1. Cd2Zn3S2Se3 (space group Imm2), +1% biaxial strain in the (001) plane: r²SCAN static dielectric constant ε$_{0}$ 9.7
2. ZnCdTi4O10 (space group Amm2): GGA-PBEsol static dielectric constant ε$_{0}$ 12.3
3. orthorhombic Li$_{3}$TaSe$_{2}$Te$_{2}$ (space group #35), +0.75% axial strain in the [010] direction: r²SCAN static dielectric constant ε$_{0}$ 4.5
4. gamma-TaNO, (100)-plane biaxial strain: +2.4%: r²SCAN static dielectric constant ε$_{0}$ 43.6
5. cubic Ba$_{2}$AlNbO$_{6}$ (space group #225): r2SCAN+D3(BJ)-ATM static dielectric constant ε$_{0}$ 26.5
6. monoclinic CaHfGeO$_{5}$ (space group #15), +3% biaxial strain parallel to (001), zero out-of-plane strain: GGA-PBEsol static dielectric constant ε$_{0}$ 22.3
7. rhombohedral Ag$_{3}$AuS$_{2}$ (space group #155): GGA-PBEsol static dielectric constant ε$_{0}$ 13.8
8. 3R-CuAlO$_{2}$, +3% biaxial strain parallel to (10-10), zero out-of-plane strain: r²SCAN static dielectric constant ε$_{0}$ 9.6; vs expt.: unstrained CuAlO2 (R-3m): static permittivity = 5.5 (single crystal, along c, polarized infrared reflectance)
9. tetragonal Zn$_{2}$PBr (space group #122): r²SCAN static dielectric constant ε$_{0}$ 12.8
10. tetragonal LiCuSc$_{2}$S$_{4}$ (space group #121): GGA-PBEsol static dielectric constant ε$_{0}$ 9.5
11. ilmenite-type ZnTiO$_{3}$: r2SCAN+D3(BJ)-ATM static dielectric constant ε$_{0}$ 23.8; vs expt.: static permittivity = 19 (microwave dielectric resonator)
12. tetragonal Rb$_{2}$AsCl$_{5}$ (space group #107): r²SCAN static dielectric constant ε$_{0}$ 7.2
13. rhombohedral CdIn$_{2}$PbO$_{6}$ (space group #146): r²SCAN (remark: doubtful) static dielectric constant ε$_{0}$ 13.6
14. Li2BeSi (space group F-43m): GGA-PBEsol (remark: doubtful) static dielectric constant ε$_{0}$ 23.1
15. tetragonal Mg$_{4}$GeSe$_{5}$ (space group #87): GGA-PBEsol static dielectric constant ε$_{0}$ 67.6
16. NaBiW2O8 (space group I-4): GGA-PBEsol static dielectric constant ε$_{0}$ 25.9; vs expt.: Na0.5Bi0.5WO4 (tetragonal scheelite, I41/a): static permittivity = 25.7 (ceramic, TE01delta dielectric resonator)
17. ScNbO4 (space group C2/m): GGA-PBEsol static dielectric constant ε$_{0}$ 22.1
18. cubic Ba$_{2}$ScVO$_{6}$ (space group #225): GGA-PBEsol static dielectric constant ε$_{0}$ 218.4
19. Sb3O4Br (space group P4/mmm): GGA-PBEsol (remark: doubtful) static dielectric constant ε$_{0}$ 87.4
20. cubic Fr$_{2}$NaAlF$_{6}$ (space group #225): GGA-PBEsol static dielectric constant ε$_{0}$ 8.6
21. hexagonal BaCl$_{2}$ (space group #189): r²SCAN static dielectric constant ε$_{0}$ 10.8; vs expt.: BaCl2 (Pnma): static permittivity = 9.81 (298 K)
22. monoclinic MgH$_{4}$O$_{2}$Cl$_{2}$ (space group #12): r2SCAN+D3(BJ) static dielectric constant ε$_{0}$ 5.8
23. orthorhombic SiO$_{2}$ (space group #72), (010)-plane biaxial strain: -3.6%: r²SCAN static dielectric constant ε$_{0}$ 4.6; vs expt.: unstrained SiO2 (amorphous, quartz glass): static permittivity = 3.8
24. triclinic Ca$_{4}$Al$_{3}$GaAs$_{4}$O$_{4}$ (space group #1): GGA-PBEsol static dielectric constant ε$_{0}$ 13.6
25. tetragonal Li$_{2}$SrSnTe$_{4}$ (space group #121): r²SCAN (remark: doubtful) static dielectric constant ε$_{0}$ 12.4
26. monoclinic YScIn$_{2}$N$_{4}$ (space group #12), +2.4% biaxial strain parallel to (001), zero out-of-plane strain: GGA-PBEsol static dielectric constant ε$_{0}$ 85.8
27. Y3CuSnS7 (space group P63), +3% biaxial strain in the (0001) plane: r²SCAN static dielectric constant ε$_{0}$ 16.7
28. orthorhombic CaGaAlS$_{4}$ (space group #63): r²SCAN static dielectric constant ε$_{0}$ 8.8
29. monoclinic Al$_{2}$SeS (space group #10): GGA-PBEsol static dielectric constant ε$_{0}$ 9.4
30. KZnAuSe2 (space group Cmme): GGA-PBEsol (remark: doubtful) static dielectric constant ε$_{0}$ 15.6
31. KNa2P (space group Immm): r²SCAN static dielectric constant ε$_{0}$ 14.9
32. trigonal RbCdInCl$_{6}$ (space group #149): r²SCAN static dielectric constant ε$_{0}$ 6.0